Simulation summary

[SevenNet-0 (machine-learned potential)] In2AlSb2As(11-20) slab in P3m1, no. 156, thickness t = 6.6 Å: surface energy = 0.37 J m-2
[MACE-MPA-0 (machine-learned potential)] zinc-blende InAs in F-43m, Ge substituting for As, 1 in 16: substitutional energy = 0.73 eV
[HSE06 hybrid DFT] BaLiAgGeSe4 in I-4, no. 82: computed energy gap = 1.53 eV
[revPBE] RhCuAl4 intermetallic in I422, no. 97, (100) facet, thickness t = 9.0 Å: workfunction = 4.07 eV
[r2SCAN meta-GGA] SnSi11 (tin silicide) in P-4m2, no. 115, neutral Si-site vacancy (site 6 of 6), 24-atom host supercell, Sn-rich regime (remark: doubtful: it includes the strain energy of another functional's geometry): energy of formation = 3.85 eV
[GGA-PBEsol] CoAuPb4 intermetallic in I422, no. 97, (100) facet, thickness t = 6.9 Å (remark: doubtful: it includes the strain energy of another functional's geometry): surface energy = 0.53 J m-2
[r2SCAN meta-GGA] Pt2PbO4 (platinum lead oxide) in P-1, no. 2, N-on-O substitution (site 4 of 4), N doping level: 12.5%: density of states within about 0.4 eV of the Fermi energy = 0.307 states/eV per atom
[GGA-PBE] In3Al2P5 (indium aluminum phosphide) in Imm2, no. 44, neutral In-on-Al antisite, cell size N_atoms = 30: mean radial shift ⟨Δr⟩ of the defect's first neighbours (negative if inward) = 0.147 Å, maximum host-atom displacement Δr_max = 0.151 Å
[GGA-PBEsol] monoclinic silver carbonate: computed energy gap = 0.44 eV; vs measured: band gap = 2.5 eV (monoclinic)
[rev-vdW-DF2] CdSnI3Br in Cm, no. 8, two-dimensional (2D) nanosheet, 1L nanosheet (remark: doubtful): ionization energy = 6.03 eV
[PW91] Hf2S2TeSe, two-dimensional (2D) nanosheet: computed energy gap = 0.00 eV
[MACE-MPA-0 (machine-learned potential)] AlInNAs in P3m1, no. 156 (remark: doubtful: the cell and its end members may not have kept one structure): ΔH_mix relative to Al2NAs (P3m1) and In2NAs (P3m1) = -20.96 meV/atom
[HSE06@PBE] SrSnNCl in R3m, no. 160: computed largest energy gap near the Fermi level = 2.302 eV, computed HOMO-LUMO energy gap ΔE_HL = 2.302 eV
[GGA-PBE] anatase HfO2 in I41/amd, (100) surface, 6.0 Å film: electron affinity = 2.46 eV; vs measured: HfO2 (phase not stated): electron affinity = 2.7 eV
[r2SCAN meta-GGA] monoclinic magnesium tungstate(010) slab, thickness t = 17.3 Å: computed energy gap = 3.91 eV; vs measured: bulk MgWO4 (wolframite, monoclinic, P2/c): band gap = 4.06 eV
[GGA-PBE] Cd2ZnSe3 (cadmium zinc selenide) in I-4m2, no. 119: ΔH_f = -0.65 eV per atom
[GGA-PBEsol] CoNiAl in P3m1, neutral Al vacancy, 27-atom cell: density of states within about 0.4 eV of the Fermi energy = 1.073 states/eV per atom, spin polarisation near the Fermi level = -36.41 %, maximum site-projected spin moment = 1.353 μB
[GGA-PBEsol] hübnerite (manganese tungstate), (001) facet, thickness t = 5.0 Å: ionization energy = 5.81 eV
[PET-OMat-S (machine-learned potential)] ZrSiC2 in P3m1, (11-20) surface, 8.2 Å film (remark: doubtful: the cells may differ in a second way, such as a distortion that only some of them made, so their differences needn't come from the stated change): surface energy = 1.08 J m-2
[DFT-LDA] FeS2, (001) film, about 8 Å thick: ionization energy = 5.15 eV
[GGA-PBE] CdZnSe2 in P3m1, (11-20) surface, 8.3 Å film: computed energy gap = 1.82 eV; vs measured: bulk CdZnSe2 (alloy, F-43m): band gap = 2.1 eV (experimental value quoted from Adachi's 2009 compilation)
[r2SCAN meta-GGA] Mg2SnZn3S3Se3(10-10) slab in P31m, no. 157, thickness t = 6.0 Å (remark: doubtful: it includes the strain energy of another functional's geometry): surface energy = 0.39 J m-2
[vdW-DF] ZrO2 in P42/nmc, (100) surface, 7.2 Å film: electron affinity = 2.71 eV; vs measured: ZrO2 (phase not stated): electron affinity = 2.5 eV
[HSE06@PBE] In3P2As in P3m1, (11-20) surface, 4.2 Å film: ionization energy = 5.67 eV